First-principles data

crystal & symmetry & case & expt. & theory & remark & vacuum work function [eV] \\
\hline
(010)-oriented orthorhombic B$_{6}$Ni$_{3}$Y$_{2}$ surface & Cmmm, #65 & 12.9 Å thick film & - & MS-PBEl & - & 3.0 \\
Sc5S2 & C2/c & (100) surface, 14.5 Å film & - & HISS & - & 3.5 \\
(110)-oriented tetragonal CuNi$_{2}$Ti surface & P4/mmm, #123 & 6.4 Å thick film & - & r2SCAN+rVV10 & - & 4.8 \\
(100)-oriented tetragonal CuPtSc surface & I4mm, #107 & 6.7 Å thick film & - & MVS & - & 3.6 \\
(010)-oriented monoclinic Sb$_{5}$Sc$_{6}$Te surface & C2/m, #12 & 12.3 Å thick film & - & r²SCAN & - & 4.1 \\
Te$_{4}$Ti & - & slab model of the (110) surface, approx. thickness 14 Å, Se instead of the outermost Te & - & DFT-LDA & - & 4.8 \\
(100)-oriented tetragonal NiPt$_{3}$ surface & I4/mmm, #139 & 5.7 Å thick film & - & HSE & doubtful & 5.3 \\
Fe$_{3}$Pt$_{2}$ & - & slab model of the (001) surface, t$_{film}$ ≈ 9 Å, surface ∥ parent {100}_cubic & - & MVS & - & 4.5 \\
(110)-oriented CrB-type AlHf surface & - & 12.3 Å thick film & - & GGA-PBEsol & - & 3.3 \\
Cu$_{5}$Sb & - & slab model of the (010) surface, approx. thickness 8 Å, Bi instead of the outermost Sb & - & GGA-PBEsol & - & 4.2 \\
Zr2NiZn3 & P63/mmc & (10-10) surface, 8.8 Å film & - & HISS & doubtful & 3.6 \\
LiPbYb & - & slab model of the (11-20) surface, approx. thickness 10 Å, Au instead of the outermost Li & - & HSE & doubtful: this k-mesh is coarse for a metal & 3.9 \\
V5Cr3 & - & (110) film, about 8 Å thick, with Ti for the outermost Cr & - & HSE & - & 4.7 \\
(100)-oriented tetragonal CoSiSr surface & P4/nmm, #129 & 9.7 Å thick film & - & r²SCAN & - & 3.1 \\
Sc2SbSe & Pnma & (100) surface, 16.9 Å film & - & optPBE-vdW & - & 4.3 \\
AuNi$_{2}$Zn & - & slab model of the (100) surface, thickness t ≈ 8 Å (ordered-cell indices), Cu substitution at the outermost Au sites & - & r²SCAN & doubtful: the cells may be in different spin or electronic states, so their differences needn't come from the stated change & 4.8 \\
(100)-oriented tetragonal As$_{5}$HfLa$_{4}$ surface & I4, #79 & 9.4 Å thick film & - & HISS & - & 3.1 \\
V & Im-3m & (10-10) surface, 11.1 Å film & V (Im-3m): work function 4.3 eV & HSE & - & 3.9 \\
TiRh5Ga4 & P4/mmm & (101) surface, 11.5 Å film & - & r2SCAN+D3(BJ)-ATM & - & 4.2 \\
(10-11)-oriented rhombohedral Ca$_{4}$Pt$_{3}$ surface & R-3m, #166 & 12.4 Å thick film & - & OFR2 & - & 2.6 \\
(10-10)-oriented hexagonal Al$_{3}$AuPt$_{2}$Zr$_{3}$ surface & P-62m, #189 & 11.8 Å thick film & - & DFT-LDA & - & 3.5 \\
MnPt3Cu & Cmcm & (001) surface, 7.7 Å film & - & r²SCAN & not the ground state & 5.0 \\
(10-11)-oriented rhombohedral Co$_{2}$Cu$_{3}$Ni$_{2}$ surface & R-3m, #166 & 8.5 Å thick film & - & GGA-PBEsol & - & 4.7 \\
(11-20)-oriented hexagonal PtSrZn surface & P6$_{3}$/mmc, #194 & 4.3 Å thick film & - & GGA-PBEsol & - & 3.0 \\
(101)-oriented tetragonal Cr$_{2}$La$_{3}$N$_{6}$ surface & I4/mmm, #139 & 11.2 Å thick film & - & HSE & doubtful & 3.8 \\
calcium manganese rhodium phosphide CaMnRhP2 & I-4m2, tetragonal & (100)-oriented surface, thickness t = 3.9 Å & - & PBEsol+SOC & - & 3.5 \\
(10-10)-oriented trigonal Au$_{2}$NiSc$_{3}$ surface & P-3m1, #164 & 12.1 Å thick film & - & HSE & - & 3.3 \\
(001)-oriented orthorhombic MnPRh surface & Pnma, #62 & 7.0 Å thick film & - & GGA-PBEsol & - & 4.5 \\
CoSe & - & sulfur dopant on a selenium site (S$_{Se}$) in a sheet, 1 out of 18 & - & GGA-PBEsol & - & 4.4 \\
(100)-oriented tetragonal Cu$_{2}$InLu$_{2}$ surface & P4/mbm, #127 & 10.9 Å thick film & - & r2SCAN+D3(BJ)-ATM & - & 3.4 \\
(11-20)-oriented trigonal Ni$_{3}$PdPt$_{2}$ surface & P3m1, #156 & 4.0 Å thick film & - & GGA-PBEsol & - & 5.0 \\
(010)-oriented orthorhombic ordered TiNiGe$_{0.5}$Si$_{0.5}$ surface & Pmc2$_{1}$, #26 & 21.1 Å thick film & - & r²SCAN & - & 3.9 \\